Simulation summary

* AlHfTaO₆ (P4₂nm): TM hole mass (harmonic mean over directions) 1.900 m_e
* CsNa2PSe4 (I-42m): AK13 hole mass (harmonic mean over directions) 2.263 m_e
* CTe₂ (P4₂/mnm): r²SCAN+D3(BJ) hole mass (harmonic mean over directions) 0.522 m_e
* RbKSrCr₂O₈ (R3m): DFT (PBEsol) (remark: doubtful) hole mass (harmonic mean over directions) 2.651 m_e
* Ba₄Hf₃S₁₀ (I4/mmm): DFT (PBEsol) hole mass (harmonic mean over directions) 0.748 m_e
* C₆H₁₂N₂O₄Sn (C2/c): HSE06 hybrid DFT (remark: doubtful) hole mass (harmonic mean over directions) 4.659 m_e
* WS₂ (P6̄m2): mTASK hole mass (harmonic mean over directions) 0.903 m_e [observed: WS2 (single-layer 2H, P63/mmc): hole mass = 0.45 m_e (monolayer, doped, 85 K, ARPES)]
* C₁₀H₃Br₂Cl₂IN₂ (P1), at p = 2 GPa: r²SCAN+D3(BJ) hole mass (harmonic mean over directions) 4.451 m_e
* SrAgTeBr (P4/nmm), on the lattice of SrAgTeCl: r2SCAN meta-GGA hole mass (harmonic mean over directions) 0.530 m_e
* Li₂GeCl₄ (I4/mmm), same cell size and shape as Li₂GeBr₄: rev-vdW-DF2 hole mass (harmonic mean over directions) 0.334 m_e
* HMnOI (Pmc2₁), -2% biaxial strain parallel to (010): DFT (PBEsol) hole mass (harmonic mean over directions) 0.505 m_e, largest spin moment on one atom 4.356 μB, energy relative to the unstrained cell 3.494 meV/atom, mean in-plane stress, positive in tension -1.680 GPa
* LiIrS₂ (P3̄m1): r²SCAN+D3(BJ) hole mass (harmonic mean over directions) 0.737 m_e